B3AlP2Sb2 (Amm2) / PET-MAD-S 1.6 (machine-learned potential) / Hill shear modulus: 73.45 GPa / Young's modulus (Voigt–Reuss–Hill average): 178.6 GPa / Poisson's ratio ν_H in the Hill approximation: 0.215 / empirically estimated Vickers hardness: 11.09 GPa / aggregate compressional wave velocity V_P: 6.683 km/s / polycrystalline shear wave velocity: 4.024 km/s
GaP (F-43m), in the GaAs lattice / PBE / Hill shear modulus: 42.75 GPa / Young's modulus (Voigt–Reuss–Hill average): 95.10 GPa / elastic modulus C11: 86.10 GPa / elastic modulus C12: 18.25 GPa / elastic modulus C44: 49.91 GPa [observed: unstrained GaP (F-43m): shear modulus = 56.5 GPa, Young's modulus = 140 GPa, C11 = 140.5 GPa (298 K), C12 = 62.53 GPa (single crystal, 300 K); unstrained GaP (zincblende, F-43m): C44 = 71.6 GPa]
Ge-I / GFN1-xTB (tight binding) / Hill shear modulus: 33.76 GPa / Young's modulus (Voigt–Reuss–Hill average): 87.15 GPa / elastic modulus C11: 104.9 GPa / elastic modulus C12: 51.70 GPa / elastic modulus C44: 39.58 GPa / Poisson's ratio ν_H in the Hill approximation: 0.291 [observed: shear modulus = 56.46 GPa, Young's modulus = 130 GPa, C11 = 128.35 GPa (single crystal, 298 K), C12 = 48.23 GPa (single crystal, 298 K), C44 = 67.7 GPa (diamond structure, 298 K), Poisson's ratio = 0.26 (diamond, 300 K)]
VMoSi2 (Pmmm) / PET-MAD-S 1.6 (machine-learned potential) / Hill shear modulus: 78.33 GPa / Young's modulus (Voigt–Reuss–Hill average): 205.0 GPa / Poisson's ratio ν_H in the Hill approximation: 0.309 / aggregate compressional wave velocity V_P: 6.703 km/s / polycrystalline shear wave velocity: 3.526 km/s / θ_D from elastic constants: 494.5 K
Re3MoO12 (P4/mmm) / PET-OMat-S (machine-learned potential) / Hill shear modulus: 107.5 GPa / Young's modulus (Voigt–Reuss–Hill average): 278.1 GPa / Poisson's ratio ν_H in the Hill approximation: 0.294 / aggregate compressional wave velocity V_P: 7.566 km/s / polycrystalline shear wave velocity: 4.089 km/s / θ_D from elastic constants: 568.3 K
MgCd4O5 (R-3m) / MACE-MPA-0 (machine-learned potential) / Hill shear modulus: 48.69 GPa / Young's modulus (Voigt–Reuss–Hill average): 129.4 GPa / elastic modulus C11: 188.4 GPa / elastic modulus C12: 92.94 GPa / elastic modulus C13: 91.53 GPa / elastic modulus C33: 210.7 GPa
SnGeSe2 (Pm) / PET-OMat-S (machine-learned potential) / Hill shear modulus: 16.25 GPa / Young's modulus (Voigt–Reuss–Hill average): 41.94 GPa / Poisson's ratio ν_H in the Hill approximation: 0.290 / aggregate compressional wave velocity V_P: 3.175 km/s / polycrystalline shear wave velocity: 1.726 km/s / θ_D from elastic constants: 192.1 K
MnCoNi2 (Pmm2) / PET-OMat-S (machine-learned potential) / Hill shear modulus: 83.29 GPa / Young's modulus (Voigt–Reuss–Hill average): 211.6 GPa
hexagonal diamond Si (P63/mmc) / PBEsol / Hill shear modulus: 59.84 GPa / Young's modulus (Voigt–Reuss–Hill average): 148.0 GPa / elastic modulus C11: 184.1 GPa / elastic modulus C12: 55.54 GPa / elastic modulus C13: 38.76 GPa [observed: Si (Fd-3m): shear modulus = 64.1 GPa, Young's modulus = 165 GPa (bulk)]
In4GaBi5 (I-4m2) / PET-OMAD-S (machine-learned potential) / Hill shear modulus: 14.23 GPa / Young's modulus (Voigt–Reuss–Hill average): 37.76 GPa / elastic modulus C11: 57.88 GPa / elastic modulus C12: 19.93 GPa / elastic modulus C13: 30.78 GPa / elastic modulus C33: 47.55 GPa
VCrP8 (C2) / PET-OMat-S (machine-learned potential) / Hill shear modulus: 74.89 GPa / Young's modulus (Voigt–Reuss–Hill average): 183.3 GPa
Mg5SSe2Te2 (Imm2) / PET-OMAD-S+D3(BJ) (machine-learned potential) / Hill shear modulus: 11.07 GPa / Young's modulus (Voigt–Reuss–Hill average): 30.72 GPa / Poisson's ratio ν_H in the Hill approximation: 0.388 / aggregate compressional wave velocity V_P: 4.163 km/s / polycrystalline shear wave velocity: 1.782 km/s / θ_D from elastic constants: 199.9 K
V10Sn3Si3 (P-62m) / SevenNet-0 (machine-learned potential) / Hill shear modulus: 48.32 GPa / Young's modulus (Voigt–Reuss–Hill average): 130.5 GPa / elastic modulus C11: 242.8 GPa / elastic modulus C12: 161.0 GPa / elastic modulus C13: 84.70 GPa / elastic modulus C33: 194.2 GPa
Pb2TeS (R-3m) / PBE / Hill shear modulus: 25.93 GPa / Young's modulus (Voigt–Reuss–Hill average): 65.22 GPa / elastic modulus C11: 77.49 GPa / elastic modulus C12: 24.57 GPa / elastic modulus C13: 33.60 GPa
CdZnS2 (P3m1) / Stillinger-Weber (force field) / Hill shear modulus: 37.75 GPa / Young's modulus (Voigt–Reuss–Hill average): 97.76 GPa / elastic modulus C11: 138.8 GPa / elastic modulus C12: 52.78 GPa / elastic modulus C13: 49.37 GPa / elastic modulus C33: 134.0 GPa
TlAlPAs (Pmn21) / PET-OMat-S (machine-learned potential) / Hill shear modulus: 26.40 GPa / Young's modulus (Voigt–Reuss–Hill average): 68.55 GPa / Poisson's ratio ν_H in the Hill approximation: 0.298 / aggregate compressional wave velocity V_P: 4.097 km/s / polycrystalline shear wave velocity: 2.197 km/s / θ_D from elastic constants: 247.9 K
TiMo (Pm-3m) / SevenNet-l3i5 (machine-learned potential) / Hill shear modulus: 47.04 GPa / Young's modulus (Voigt–Reuss–Hill average): 131.3 GPa / E − E(Cmmm): -121.1 meV per atom / Poisson's ratio ν_H in the Hill approximation: 0.396 / aggregate compressional wave velocity V_P: 6.027 km/s / polycrystalline shear wave velocity: 2.500 km/s
In5GaP6 (Pm) / PET-OMat-S+D3(BJ) (machine-learned potential) / Hill shear modulus: 32.26 GPa / Young's modulus (Voigt–Reuss–Hill average): 83.32 GPa
SnGe5Se2Te4 (Cm) / PET-OMat-S (machine-learned potential) / Hill shear modulus: 17.72 GPa / Young's modulus (Voigt–Reuss–Hill average): 44.44 GPa / Poisson's ratio ν_H in the Hill approximation: 0.254 / aggregate compressional wave velocity V_P: 3.061 km/s / polycrystalline shear wave velocity: 1.758 km/s / θ_D from elastic constants: 192.0 K
YScH6O6 (P-6) / MACE-MPA-0 (machine-learned potential) (remark: doubtful: the cell is unstable against strain in DFT) / Hill shear modulus: 20.22 GPa / Young's modulus (Voigt–Reuss–Hill average): 55.63 GPa / elastic modulus C11: 80.36 GPa / elastic modulus C12: 52.04 GPa / elastic modulus C13: 76.50 GPa / elastic modulus C33: 189.2 GPa
GaAl2Sb3 (P3m1) / PBE / Hill shear modulus: 28.97 GPa / Young's modulus (Voigt–Reuss–Hill average): 72.35 GPa / elastic modulus C11: 91.34 GPa / elastic modulus C12: 28.92 GPa / elastic modulus C13: 23.57 GPa
In3BP2As2 (R3m) / PET-OMAD-S (machine-learned potential) / Hill shear modulus: 27.84 GPa / Young's modulus (Voigt–Reuss–Hill average): 73.49 GPa / elastic modulus C11: 99.84 GPa / elastic modulus C12: 48.45 GPa / elastic modulus C13: 43.55 GPa / elastic modulus C33: 147.9 GPa
In2AlSb3 (I-4m2) / PBE (remark: doubtful: the result may have an error that comes from the set-up or the analysis) / Hill shear modulus: 20.69 GPa / Young's modulus (Voigt–Reuss–Hill average): 52.82 GPa / elastic modulus C11: 69.79 GPa / elastic modulus C12: 20.40 GPa / Poisson's ratio ν_H in the Hill approximation: 0.276 / empirically estimated Vickers hardness: 3.124 GPa
GaAlN2 (P3m1) / PET-OMat-S (machine-learned potential) / Hill shear modulus: 116.3 GPa / Young's modulus (Voigt–Reuss–Hill average): 286.9 GPa / elastic modulus C11: 351.6 GPa / elastic modulus C12: 110.6 GPa / elastic modulus C13: 80.83 GPa / elastic modulus C33: 363.1 GPa
In3AlP4 (P3m1) / SevenNet-l3i5+D3(BJ) (machine-learned potential) / Hill shear modulus: 33.46 GPa / Young's modulus (Voigt–Reuss–Hill average): 85.59 GPa / elastic modulus C11: 110.8 GPa / elastic modulus C12: 40.41 GPa / elastic modulus C13: 37.65 GPa / elastic modulus C33: 128.3 GPa
Li2SbBiO6 (R3) / PET-OMAD-S+D3(BJ) (machine-learned potential) / Hill shear modulus: 31.29 GPa / Young's modulus (Voigt–Reuss–Hill average): 82.91 GPa / elastic modulus C11: 202.9 GPa / elastic modulus C12: 89.96 GPa / elastic modulus C13: 24.63 GPa / elastic modulus C33: 98.96 GPa
Ti2Pd2AlP (R3m) / PET-OMat-S (machine-learned potential) / Hill shear modulus: 47.20 GPa / Young's modulus (Voigt–Reuss–Hill average): 126.9 GPa / elastic modulus C11: 209.0 GPa / elastic modulus C12: 107.4 GPa / elastic modulus C13: 91.35 GPa / elastic modulus C33: 225.6 GPa
hexagonal ZnTe (P63mc) / PET-OMat-S (machine-learned potential) / Hill shear modulus: 20.93 GPa / Young's modulus (Voigt–Reuss–Hill average): 53.61 GPa / elastic modulus C11: 70.78 GPa / elastic modulus C12: 31.19 GPa / elastic modulus C13: 19.00 GPa / elastic modulus C33: 86.41 GPa [observed: ZnTe (F-43m): shear modulus = 23 GPa (polycrystal, 298 K), Young's modulus = 61 GPa (literature aggregate value)]
ZrTiS2Se2 (P3m1) / PBE+D3(BJ) / Hill shear modulus: 28.23 GPa / Young's modulus (Voigt–Reuss–Hill average): 68.39 GPa / elastic modulus C11: 119.3 GPa / elastic modulus C12: 23.91 GPa / elastic modulus C13: 13.03 GPa / elastic modulus C33: 50.14 GPa
MgSiNSb (P3m1) / SevenNet-0+D3(BJ) (machine-learned potential) (remark: doubtful: it relaxed to a cell whose proportions differ from the given one's by over 8%) / Hill shear modulus: 16.99 GPa / Young's modulus (Voigt–Reuss–Hill average): 47.12 GPa / elastic modulus C11: 87.42 GPa / elastic modulus C12: 51.45 GPa / elastic modulus C13: 55.74 GPa / elastic modulus C33: 136.7 GPa
AgInBi2 (P-6m2) / MACE-MPA-0 (machine-learned potential) / Hill shear modulus: 9.08 GPa / Young's modulus (Voigt–Reuss–Hill average): 25.48 GPa / elastic modulus C11: 48.84 GPa / elastic modulus C12: 40.14 GPa / elastic modulus C13: 38.45 GPa / elastic modulus C33: 67.18 GPa
cubic InP (F-43m) / r2SCAN / Hill shear modulus: 34.85 GPa / Young's modulus (Voigt–Reuss–Hill average): 89.10 GPa / E − E_WZ: -5.17 meV per atom [observed: shear modulus = 34.3 GPa (isotropic average of measured elastic constants), Young's modulus = 92 GPa (zincblende, single crystal, 300 K, any direction within (111) plane, derived from measured elastic constants, ultrasound velocity)]